DFT results

Formula	Space group	lab value	Functional	Average volume per atom [Å³ per atom]
CsCu3TiS4	P2_1/m	-	r²SCAN	22.5
Cu4Ag2Au5	C2/m	-	r²SCAN	15.4
NiSO3·6H2O	R3	volume = 8.79 Å³/atom (diffraction)	r2SCAN+U+rVV10	8.6
Sr3Au3Ge2	Cmcm	-	r²SCAN	27.2
Tl2Cd3Cl8	C2/m	-	r2SCAN+rVV10	29.2
Cs2Eu(CO3)2	R-3m	-	r²SCAN	17.3
WPt9In2	P4/mmm	-	r²SCAN	15.9
CsY2InS4	P-6m2	-	r2SCAN+rVV10	26.9
BaMg2Ir2	I4/mmm	-	r²SCAN	22.1
CsTlCeBr6	P-31c	-	r2SCAN+rVV10	42.5
CaPd2Ag4	I4/mmm	-	r²SCAN	18.5
ordered Na0.5Li0.5FeP	P4mm	-	r²SCAN	15.9
HfZrTiNi2Pd2As4	Pm	-	r²SCAN	16.4
Ra3CaU2O9	P-3m1	-	r2SCAN+U	17.3
Sc8P3OS4	R-3m	-	r²SCAN	17.3
Pa2CI2	P-3m1	-	r2SCAN+rVV10	26.1
Cs4HfTe4	I-42m	-	r2SCAN+rVV10	49.9
BaHo2CoO5	Pnma	volume = 13.75 Å³/atom (diffraction)	r2SCAN+U	13.6
Ti2Fe5AlB2	P4/mbm	-	r²SCAN	10.8
Nb3Mo(PO4)6	R3	-	r2SCAN+U	14.3
YPt2GaAl	I-4m2	-	r²SCAN	18.5
Ba2LuInS5	Cmc21	-	r2SCAN+rVV10	26.1
Ca2AlTiSi2O9F	P1	-	r²SCAN	11.2
LiAgSnCl4	Imma	-	r2SCAN+rVV10	24.6